Computed values

compound	space group	case	method	remark	result	measured
CaMg<sub>2</sub>Bi<sub>2</sub>	P-3m1, trigonal	-	r2SCAN+D4	-	hole eff. mass (directional harmonic avg.) 0.152 m_e; G<sub>VRH</sub> 26.79 GPa; E<sub>VRH</sub> 65.66 GPa; C<sub>11</sub> 78.38 GPa; C<sub>12</sub> 26.47 GPa	hole mass 0.46 m_e (single crystal, density-of-states mass from room-temperature Seebeck and Hall data)
WO<sub>3</sub>	Pbca, orthorhombic	uniaxial strain ∥ [001]: +1%	GGA-PBE	doubtful	hole eff. mass (directional harmonic avg.) 1.675 m_e	-
SrPbZrTiO6	Pm	-	GGA-PBE	doubtful	hole eff. mass (directional harmonic avg.) 1.742 m_e	-
hexagonal LiZnSb	P63mc	at 3 GPa	r²SCAN	-	hole eff. mass (directional harmonic avg.) 0.185 m_e	-
B<sub>2</sub>NP	P3m1, trigonal	-	GGA-PBE	doubtful: the gap is so narrow that the bands may be inverted	hole eff. mass (directional harmonic avg.) 0.318 m_e	-
LiMg<sub>6</sub>GaO<sub>8</sub>	P4/mmm, tetragonal	-	MS2	-	hole eff. mass (directional harmonic avg.) 1.413 m_e	-
rock-salt AgCl	Fm-3m, cubic	external pressure of 1 GPa	r2SCAN+D3(BJ)	-	hole eff. mass (directional harmonic avg.) 0.675 m_e	-
Sn<sub>2</sub>SSe	Amm2, orthorhombic	-	r2SCAN+rVV10	-	hole eff. mass (directional harmonic avg.) 0.140 m_e	-
La<sub>4</sub>O<sub>4</sub>SSe	P2/m, monoclinic	(001) in-plane biaxial strain of +3.6%	GGA-PBE	-	hole eff. mass (directional harmonic avg.) 1.061 m_e; strain energy 24.90 meV per atom; mean biaxial stress (tension positive) 5.124 GPa	-
SrPbSn2O6	I-42m	-	GGA-PBE	-	hole eff. mass (directional harmonic avg.) 1.512 m_e	-
InB<sub>2</sub>N<sub>2</sub>P	Cm, monoclinic	-	GGA-PBEsol	doubtful	hole eff. mass (directional harmonic avg.) 0.542 m_e	-
YSc2In2N5	Imm2	-2% biaxial strain in the (001) plane	optB88-vdW	-	hole eff. mass (directional harmonic avg.) 0.389 m_e	-
In2GaAl3P6	P-4m2	-	GGA-PBE	-	hole eff. mass (directional harmonic avg.) 0.270 m_e	-
K<sub>2</sub>AgBi	Cmcm, orthorhombic	uniaxial strain ∥ [100]: +1.5%	GLLB-SC	doubtful	hole eff. mass (directional harmonic avg.) 1.708 m_e	-
SnS<sub>2</sub>	-	nanosheet, biaxial in-plane strain ε = +2%	PBE+D3	-	hole eff. mass (directional harmonic avg.) 0.478 m_e	-
BiAlO<sub>3</sub>	R3m, rhombohedral	+3% biaxial strain parallel to (0001), zero out-of-plane strain	r²SCAN	-	hole eff. mass (directional harmonic avg.) 1.399 m_e; strain energy 22.29 meV per atom; mean biaxial stress (tension positive) 10.41 GPa	-
Ca<sub>5</sub>As<sub>3</sub>H	P6<sub>3</sub>/mcm, hexagonal	(0001) in-plane biaxial strain of +1%	GGA-PBEsol	-	hole eff. mass (directional harmonic avg.) 0.182 m_e; strain energy 1.875 meV per atom; mean biaxial stress (tension positive) 1.407 GPa	-
CuGaSiO4	Cc	-	GGA-PBE	-	hole eff. mass (directional harmonic avg.) 3.429 m_e	-
Mo<sub>4</sub>S<sub>6</sub>SeTe	Pm, monoclinic	external pressure of 2 GPa	PBE+D3(BJ)	-	hole eff. mass (directional harmonic avg.) 0.777 m_e	-
Ge<sub>2</sub>Sn<sub>3</sub>O<sub>10</sub>	Cmmm, orthorhombic	-	r²SCAN	-	hole eff. mass (directional harmonic avg.) 1.485 m_e	-
Li2SrNb2O7	I4/mmm	+1.5% biaxial strain in the (001) plane	GGA-PBEsol	doubtful: the differences between the cells may be largely numerical noise or rounding	hole eff. mass (directional harmonic avg.) 1.642 m_e	-
ZrSSe	-	nanosheet	MS2	-	hole eff. mass (directional harmonic avg.) 0.237 m_e	-
AlTaO<sub>4</sub>	P-4m2, tetragonal	-	rev-vdW-DF2	doubtful	hole eff. mass (directional harmonic avg.) 1.019 m_e	-
Ge3Si7	Imm2	-1.5% biaxial strain in the (001) plane	rVV10	-	hole eff. mass (directional harmonic avg.) 0.180 m_e	-